Computed values

When Cd$_{5}$ZnS$_{2}$Te$_{4}$ (space group P3m1) is calculated with r2SCAN, the CBM effective mass is 0.11 m_0.

When silicon(IV) oxide (space group Ibam) (under 6 GPa pressure) is calculated with DD-RSH-CAM, the calculated minimum vertical band gap is 10.31 eV. In the lab, SiO2 (P42/mnm) at ambient pressure shows an optical gap of 8.75 eV (single crystal, 290 K, optical absorption threshold).

We ran PBEsol on tetragonal barium tungsten oxide (biaxially strained by -3% in the (001) plane, cell otherwise fixed) (remark: without LO-TO splitting) and found that its top zone-centre optical mode is 937 cm⁻¹. As measured, unstrained BaWO4 (scheelite, I41/a) has a highest zone-centre phonon of 926 cm⁻¹ (single crystal, 300 K, Raman scattering).

When SrInGeH (space group P3m1) is calculated with LAK, the formation enthalpy is -0.44 eV/atom.

We ran PBEsol on Lu2WMo (space group P4mm) (on the lattice of Sc2WMo) and found that its ρλ figure of merit for basal-plane transport is 10.63 10⁻¹⁶ Ω m² and its (ρλ)_c is 15.23 10⁻¹⁶ Ω m².

When A15 Mo$_{3}$Al is calculated with PBEsol, the VRH Poisson's ratio is 0.270, the longitudinal wave velocity of the polycrystalline aggregate is 6.875 km s⁻¹, the speed of sound (shear waves, polycrystal) is 3.857 km s⁻¹ and the elastic Debye temperature θ$_{D}$ is 519.2 K.

When 1T-stannic selenide (space group P-3m1) (+3.38% shear, axes [11-20] and [0001]) is calculated with optB88-vdW, the wavenumber of the lowest-lying optical phonon at the Brillouin zone centre (negative if imaginary) is 115.9 cm⁻¹.

We ran HSE06 on yttrium palladium telluride (YPd$_{5}$Te) (space group P4/mmm) and found that its average volume per atom is 18.2 Å3/atom.

We ran PBEsol on rhodium aluminum fluoride (RhAlF$_{6}$) (space group R-3) and found that its Hill shear modulus is 47.09 GPa, its Young's modulus (Voigt–Reuss–Hill average) is 107.1 GPa, its single-crystal elastic constant C11 is 98.81 GPa, its single-crystal elastic constant C12 is -9.08 GPa and its single-crystal elastic constant C13 is 43.00 GPa.

We ran r2SCAN on zircon-type yttrium vanadate and found that its single-crystal elastic constant C33 is 319.2 GPa, its single-crystal elastic constant C44 is 49.98 GPa, its VRH Poisson's ratio is 0.332, its longitudinal wave velocity of the polycrystalline aggregate is 7.077 km s⁻¹, its speed of sound (shear waves, polycrystal) is 3.552 km s⁻¹ and its elastic Debye temperature θ$_{D}$ is 500.1 K. In the lab, it shows a C33 of 313.7 GPa (zircon, 300 K, ultrasonic) and a C44 of 48.2 GPa (zircon, 300 K, ultrasonic). In the lab, YVO4 (I41/amd) shows a Poisson's ratio of 0.33 (single crystal, Nd-doped).

We ran r2SCAN+rVV10 on CuSc2O (space group R3m) and found that its electronic DOS in a window of about ±0.2 eV centered on the Fermi energy is 0.667 states/eV per atom and its mean carrier speed at the Fermi energy is 2.354 10⁵ m/s.

When intermetallic MgCeSn (space group I4/mmm) (biaxially strained by +3% in the (100) plane, cell otherwise fixed) is calculated with PBEsol, the wavenumber of the lowest-lying optical phonon at the Brillouin zone centre (negative if imaginary) is 57.50 cm⁻¹.